DFT results

According to HSE06@PBE, a two-dimensional (2D) nanosheet of AlNbAs2Br2 (+0.8% biaxial strain in its plane) (remark: doubtful) has an E_vac − E_VBM of 5.64 eV.

Measurements on unstrained LaTe (Fm-3m) find a volume of 33.11 Å³/atom (diffraction). According to r2SCAN meta-GGA, rock-salt LaTe (space group Fm-3m) (-0.75% biaxial strain in the (110) plane) has a cell volume per atom of 33.9 Å^3/atom.